DFT results

Rb2NaTmCl6 in Fm-3m; r²SCAN+rVV10; volume: 28.6 Å³ per atom [measured: Rb2NaTmCl6 (P4/nbm): volume 29.38 Å³/atom (diffraction)]
Y3MgNi14 in R3m; DFT (r2SCAN); mean Bader charge (Y): 1.67 e; mean Bader charge (Mg): 1.56 e; mean Bader charge (Ni): -0.47 e
Nb4AuC2S in P-6m2; DFT (r2SCAN); states at Fermi level with spin-orbit coupling: 0.37 per eV per atom
Cu2IrO6 in Pnnm; DFT (r2SCAN); mean Bader basin volume (Cu): 7.9 Å³; mean Bader basin volume (Ir): 10.6 Å³; mean Bader basin volume (O): 11.2 Å³
Ce4N2S3 in C2/m; DFT (r2SCAN); resistivity times mean free path along worst axis: 209 ×10⁻¹⁶ Ω m²; spin polarisation of current: -23 %
TlPb8O4Br9 in P4/n; r²SCAN+rVV10; mean Bader basin volume (Tl): 31.7 Å³; mean Bader basin volume (Pb): 25.5 Å³; mean Bader basin volume (O): 13.2 Å³; mean Bader basin volume (Br): 35.6 Å³
CaLaNi2Ga4 in Amm2; DFT (r2SCAN); mean Bader charge (Ca): 1.37 e; mean Bader charge (La): 1.40 e; mean Bader charge (Ni): -0.77 e; mean Bader charge (Ga): -0.31 e
RbPd2O3 in R-3m; DFT (r2SCAN); volume: 17.6 Å³ per atom
LiTlMoO4 in Cm; DFT (r2SCAN); field gradient Vzz (Mo): 1.46 ×10²¹ V/m²; field gradient's asymmetry (Mo): 0.67; quadrupole coupling size (Mo): 0.777 MHz; highest NQR line (Mo): 0.217 MHz
LaTiB4 in P6/mmm; DFT (r2SCAN); quadrupole coupling size (Ti): 10.2 MHz; highest NQR line (Ti): 2.18 MHz; field gradient Vzz (B): 0.52 ×10²¹ V/m²; field gradient's asymmetry (B): 0.00; quadrupole coupling size (B): 0.508 MHz; highest NQR line (B): 0.254 MHz
C5H8O7P2S2 in C2/c; r²SCAN+rVV10; field gradient Vzz (P): 4.05 ×10²¹ V/m²; field gradient's asymmetry (P): 0.74; field gradient Vzz (S): 17.1 ×10²¹ V/m²; field gradient's asymmetry (S): 0.87; quadrupole coupling size (S): 28.6 MHz; highest NQR line (S): 16.0 MHz
Nb3V3Pt2 in Pmm2; DFT (r2SCAN); volume: 15.8 Å³ per atom
V6CoRh5 in Immm; DFT (r2SCAN); states at the Fermi level: 0.94 per eV per atom
MgFe2Cl8 in C2/m; r²SCAN+U+rVV10; nearest neighbours (Fe–Cl): 2.15 Å; nearest neighbours (Mg–Cl): 2.50 Å
Sr2AgSi in R3m; r²SCAN+rVV10; absorption of a small sphere in water (400 to 700 nm): 29 μm²/μm³; absorption of a small sphere in water (700 to 1350 nm): 11 μm²/μm³
MgCr4O8 in R-3m; r²SCAN+U; nearest neighbours (Cr–O): 1.90 Å; nearest neighbours (Mg–O): 1.94 Å
Zn3GaAl12 in P4/mmm; DFT (r2SCAN); interband ε2 (3 eV): 7.7; interband ε2 (5 eV): 1.4
Fe3TiSn2(PO4)6 in R3; hybrid DFT (HSE06); sizes of the largest moments within atomic spheres (Fe): 4.07 μB; sizes of the largest moments within atomic spheres (Sn): 0.23 μB; sizes of the largest moments within atomic spheres (O): 0.12 μB
VFePd4 in P4/mmm; DFT (r2SCAN); resistivity times mean free path along worst axis: 59.2 ×10⁻¹⁶ Ω m²
LaAg2Zn in Cmcm; DFT (r2SCAN); interband ε2 (3 eV): 5.2; interband ε2 (5 eV): 6.5
6H-RbNiF3; r²SCAN+U shifted to the HSE06 gap; refractive index at 589 nm (across c): 1.54; refractive index at 589 nm (along c): 1.55
LuCu4Al8 in I4/mmm; DFT (r2SCAN); electrons per atom (filled shells, Al 3p): 2.4; band centre from the Fermi level (filled shells, Al 3p): -4.53 eV
Sr2MnPt2 in Immm; DFT (r2SCAN); states at the Fermi level: 0.47 per eV per atom
LaYPdAu in F-43m; DFT (r2SCAN); states at the Fermi level per eV per atom of its element (La 5d): 0.82; states at the Fermi level per eV per atom of its element (La 4f): 0.12; states at the Fermi level per eV per atom of its element (Y 4d): 0.90; states at the Fermi level per eV per atom of its element (Pd 4d): 0.22; states at the Fermi level per eV per atom of its element (Au 5d): 0.10